Task: estimate the r2SCAN meta-GGA result for the hexagonal diamond Sn (0001) surface (11.4 Å film, hydrogen-capped).
Answer: conduction band minimum below the vacuum level 4.41 eV

Q: What does SevenNet-0 (machine-learned potential) give for a neutral Cd-on-Zn antisite in CdZnGe2O6 [R3] (40-atom cell, from the pure elements)?
A: The formation enthalpy is 0.63 eV.

Task: estimate the DFT (PBE) result for the (010) surface of BaPSe3 [P21/c] (8.1 Å film).
Answer: calculated band gap 0.15 eV

Task: estimate the DFT (PBE) result for O substituting for N (site 1 of 8) in Ge3Si3N8 [Pm] (1 in 16).
Answer: unit-cell edge length a 8.032 Å, cell length b 3.016 Å, c lattice constant 7.869 Å, average distance from the dopant site to its 3 nearest neighbors 1.882 Å and relative change in volume per atom 1.882 %

Q: What does PET-OMat-S (machine-learned potential) give for monoclinic W6C5 [C2/m, #12]?
A: The ΔE_f is 0.13 eV per atom.

Task: estimate the PET-OMat-S (machine-learned potential) result for an ultrathin sheet of CrBr2Cl.
Answer: ΔE_f -1.10 eV per atom

Q: What does PBEsol+D3 give for an ultrathin sheet of monoclinic In3Se2S [Cm, #8] (1 layer)?
A: The conduction band minimum below the vacuum level is 4.21 eV.

As measured, ZrC (Fm-3m) has a mean surface energy of 0.9 J/m².
Q: What does DFT (PBEsol) give for the rock-salt ZrC (001) surface [Fm-3m, #225] (9.3 Å film)?
A: The surface energy is 1.84 J/m^2.

Q: What does DFT (PBE) give for Ag substituting for Cd in MgCdSTe [P3m1] (under +1% of biaxial strain in the (0001) plane (on the ordered crystal's own axes), 11.1% Ag)?
A: The unit-cell edge length a is 4.427 Å, the c lattice constant is 7.116 Å, the average distance from the dopant site to its 4 nearest neighbors is 2.706 Å and the relative change in volume per atom is 0.366 %.

Task: estimate the HSE06@PBE result for a neutral vacancy on the tin sublattice in cubic SnS2 [Fd-3m, #227] (48-atom cell).
Answer: calculated ε(lowest unoccupied) − ε(highest occupied) 0.964 eV, M_tot per cell 1.997 Bohr magnetons and largest local spin magnetic moment μ_spin 0.322 Bohr magnetons

Task: estimate the DFT-LDA result for TaMo [Pm-3m].
Answer: volume 15.9 A^3/atom

Q: What does r2SCAN meta-GGA give for an ultrathin sheet of orthorhombic Zr3TiSe8 [Pmm2, #25] (1 layer) (remark: doubtful: it includes the strain energy of another functional's geometry)?
A: The ΔE_f is -1.36 eV per atom.

Task: estimate the DFT (PBE) result for the face-centered cubic Ag (001) surface (10.4 Å film).
Answer: average DOS within approximately ±0.2 eV of the Fermi level 0.262 states/eV per atom

Q: What does DFT (PBE) give for a neutral vacancy on the silicon sublattice (site 2 of 2) in tetragonal GeSi5N8 [I-4, #82] (28-atom cell, from the pure elements)?
A: The formation enthalpy is 9.75 eV.

Q: What does DFT (PBE) give for the (100) surface of Hf3Ge2 [P4/mbm] (7.2 Å film)?
A: The work function φ is 3.89 eV.

Task: estimate the PW91 result for the tetragonal Ta2Si (101) surface [I4/mcm, #140] (9.8 Å film).
Answer: work function φ 4.02 eV

Task: estimate the DFT (PBEsol) result for orthorhombic Ti8CN3 [C222, #21].
Answer: ΔE_f -1.28 eV per atom

Task: estimate the DFT (PBEsol) result for the B2 AlFe (110) surface (10.1 Å film).
Answer: work function φ 4.65 eV

Task: estimate the PET-MAD-S 1.6 (machine-learned potential) result for trigonal TiSi3C4 [P3m1, #156].
Answer: ΔE_f -0.28 eV per atom

Q: What does DFT (PBEsol) give for orthorhombic CoAgCu2 [Pmm2, #25]?
A: The average DOS within approximately ±0.4 eV of the Fermi level is 0.843 states/eV per atom, the spin polarization around the Fermi energy is -59.78 %, the modulus of rigidity (Hill average) is 51.20 GPa, the E_Hill is 138.5 GPa, the largest local spin magnetic moment μ_spin is 1.510 Bohr magnetons and the Hill-averaged Poisson ratio is 0.353.

Q: What does GFN1-xTB (tight binding) give for a neutral S vacancy (site 7 of 8) in NbW2MoS8 [P3m1] (36-atom cell) (remark: doubtful: it relaxed to a cell whose proportions differ from the given one's by over 8%)?
A: The average DOS within approximately ±0.4 eV of the Fermi level is 0.298 states/eV per atom.

Task: estimate the r2SCAN+rVV10 result for monoclinic In4Ga2TeSe5 [Cm, #8].
Answer: hole effective mass m_h* harmonically averaged over directions 0.228 m_e

Q: What does PBEsol0 give for monoclinic MgSn2GeO4 [Pm, #6]?
A: The calculated minimum direct band gap is 3.547 eV.

Experimentally, bulk Sb2SeTe2 (alloy, R-3m) has a band gap of 0.42 eV (98 K, FTIR).
Q: What does DFT (PBEsol) give for the monoclinic Sb2SeTe2 (010) surface [C2/m, #12] (4.2 Å film)?
A: The calculated band gap is 1.21 eV.